First-principles data

Lu2MgGeO6 (space group P2_1/c, #14)
functional: HSE06
high-frequency dielectric constant: 3.76
wavenumber of the lowest optical phonon at the Γ point: 82 cm-1
maximum zone-center phonon frequency with LO-TO splitting: 708 cm-1

ErNiAl intermetallic (space group P-62m, #189), (21-31) surface, nonmagnetic calculation
functional: r2SCAN
surface formation energy: 1.60 J/m2

alpha-Bi2O3 (space group P21/c)
functional: PBEsol
net magnetization: 0.00 Bohr magnetons per atom

Y2Co7 intermetallic (space group R-3m, #166)
functional: r2SCAN
net magnetization: 1.14 Bohr magnetons per atom
experimental value: Y2Co7 (phase not stated): saturation moment per atom = 0.822 μB

Rb3SeS4 (space group P-4c2, #116)
functional: r2SCAN+rVV10
formation energy per atom: -0.73 eV/atom

aluminum tungsten nitride AlW6N9 (space group P6_3/mcm, #193)
functional: r2SCAN
D_calc: 12.40 g cm⁻³
E_hull (compound itself excluded from the hull): 77 meV atom⁻¹
cohesive energy per atom: 6.50 eV/atom
N(E_F): 0.15 per eV per atom

Ti2CN (space group R-3m, #166)
functional: PBEsol
shear modulus: 208 GPa
modulus of elasticity: 503 GPa
experimental value: Ti2CN (alloy, Fm-3m): Young's modulus = 430 GPa (sound velocity)

Ge2SiP4 (space group I-42m)
functional: LAK
mean atomic volume: 21.1 A^3/atom

titanium tantalum nitride TiTa2N4 (space group R-3m, #166)
functional: r2SCAN
net magnetization: 0.00 Bohr magnetons per atom

Li12O4ICl3 (space group Im-3m, #229)
functional: r2SCAN
D_calc: 2.61 g cm⁻³
E_hull (compound itself excluded from the hull): 62 meV atom⁻¹
cohesive energy per atom: 3.66 eV/atom

Rb2Zr6O6N3 (space group P6_3/mcm, #193)
functional: r2SCAN
bulk modulus B_0: 116 GPa

strontium tungsten nitride SrWN2 (space group P6_3/mmc, #194)
functional: r2SCAN
formation energy per atom: -0.79 eV/atom

Cr2Ti2O7 (space group P-1)
functional: r2SCAN+U
D_calc: 4.60 g cm⁻³
E_hull (compound itself excluded from the hull): 13 meV atom⁻¹

anatase-type ZrO2
functional: the RPA on two polymorphs (on r2SCAN's orbitals)
random-phase approximation (RPA) energy referenced to the alternative crystal structure: 69 meV atom⁻¹

magnesium vanadium oxide Mg2VO3 (space group Immm, #71), (001) surface
functional: r2SCAN
surface formation energy: 1.19 J/m2

cobalt aluminum phosphide Co12Al11P (space group C2/m, #12)
functional: r2SCAN
net magnetization: 0.00 Bohr magnetons per atom

Cu2WTe2Se2 (space group Fmm2, #42)
functional: r2SCAN
mean atomic volume: 27.1 A^3/atom

NiPtGe (space group P4/nmm)
functional: r2SCAN
D_calc: 13.31 g cm⁻³
E_hull (compound itself excluded from the hull): -15 meV atom⁻¹
cohesive energy per atom: 5.11 eV/atom
N(E_F): 0.13 per eV per atom

Cu2Ga2Al4TeS9 (space group P1, #1)
functional: HSE06
calculated band gap: 2.94 eV

Li2TlMgSbSe4 (space group Cm, #8)
functional: r2SCAN+rVV10
bulk modulus B_0: 31 GPa

TaMoTe3I (space group Pmmn, #59)
functional: r2SCAN+rVV10
net magnetization: 0.00 Bohr magnetons per atom

niobium chromium carbide NbCrC (space group P4/nmm, #129)
functional: r2SCAN
formation energy per atom: -0.39 eV/atom

magnesium aluminum oxide MgAl28O42 (space group P3, #143)
functional: HSE06
calculated band gap: 4.44 eV

Cs2CaH2Cl2 (space group I4/mmm, #139)
functional: r2SCAN+rVV10
formation energy per atom: -1.55 eV/atom

iron vanadium oxide FeVO4 (space group P-1, #2)
functional: r2SCAN+U
D_calc: 3.09 g cm⁻³
E_hull (compound itself excluded from the hull): 20 meV atom⁻¹
experimental value: FeVO4 (phase not stated): density = 3.65 g/cm³ (crystalline phase)

hafnium aluminum carbide HfAl4C4 (space group P-3m1, #164)
functional: r2SCAN
D_calc: 5.29 g cm⁻³
E_hull (compound itself excluded from the hull): 10 meV atom⁻¹
cohesive energy per atom: 6.10 eV/atom
N(E_F): 0.10 per eV per atom

RbHfAsS (space group R3m)
functional: r2SCAN
shear modulus: 34 GPa
modulus of elasticity: 83 GPa

magnesium nickel manganese oxide MgNiMn2O6 (space group R-3, #148)
functional: r2SCAN+U
formation energy per atom: -2.02 eV/atom

calcium scandium oxide Ca2Sc2O5 (space group Pnma, #62)
functional: r2SCAN+rVV10
formation energy per atom: -3.55 eV/atom

C15 LaRu2
functional: r2SCAN+rVV10
formation energy per atom: -0.09 eV/atom

Na14Cd3Sb4O20 (space group P1, #1)
functional: HSE06
calculated direct gap E_g^dir: 3.59 eV

HgZn15Ga2Al2S16Cl12 (space group P-4, #81)
functional: r2SCAN+rVV10
mean atomic volume: 21.7 A^3/atom